Calculated properties

CaMg5Se6 in C2/m, at 2 GPa | r²SCAN (remark: without LO-TO splitting) | maximum zone-center phonon frequency (no LO-TO splitting): 328 cm-1
Ba3B2Ti3O12 in P-62m, (0001) biaxial strain, ε = -0.8% | GGA-PBEsol (remark: without LO-TO splitting) | maximum zone-center phonon frequency (no LO-TO splitting): 1339 cm-1
ordered Mg0.125Zn0.875O in P3m1, (0001) biaxial strain, ε = +3% | GGA-PBEsol (remark: without LO-TO splitting) | maximum zone-center phonon frequency (no LO-TO splitting): 515 cm-1
SrMgIn2 in Fm-3m | LDA (remark: without LO-TO splitting) | maximum zone-center phonon frequency (no LO-TO splitting): 154 cm-1
HgGa4As4S in R3m | r²SCAN (remark: without LO-TO splitting) | maximum zone-center phonon frequency (no LO-TO splitting): 356 cm-1
LaTaAsO in P4/nmm | MACE-MPA-0 (machine-learned potential) (remark: without LO-TO splitting) | maximum zone-center phonon frequency (no LO-TO splitting): 453 cm-1
ordered Cd0.6Zn0.4Te in R3m, [11-20] axis strained uniaxially by -1.5% | PET-OMat-S (machine-learned potential) (remark: without LO-TO splitting) | maximum zone-center phonon frequency (no LO-TO splitting): 177 cm-1
Ba2Fe2OS2F2 in I4/mmm | PET-OMat-S (machine-learned potential) (remark: without LO-TO splitting) | maximum zone-center phonon frequency (no LO-TO splitting): 426 cm-1
CrC in Fm-3m | HSE (remark: without LO-TO splitting) | maximum zone-center phonon frequency (no LO-TO splitting): 400 cm-1
K2SiH6 (potassium hexahydridosilicate) in Fm-3m | LDA (remark: without LO-TO splitting) | maximum zone-center phonon frequency (no LO-TO splitting): 1744 cm-1; vs lab value: highest zone-centre phonon 1739 cm⁻¹ (powder, Raman)
CsRbAuF6 in Cm, (010) biaxial strain, ε = +1% | GGA-PBEsol (remark: without LO-TO splitting) | maximum zone-center phonon frequency (no LO-TO splitting): 567 cm-1
ordered Hf0.5Zr0.5S1.5Te0.5 in P3m1, (0001) biaxial strain, ε = -0.75% | r²SCAN+D3(BJ) (remark: without LO-TO splitting) | maximum zone-center phonon frequency (no LO-TO splitting): 340 cm-1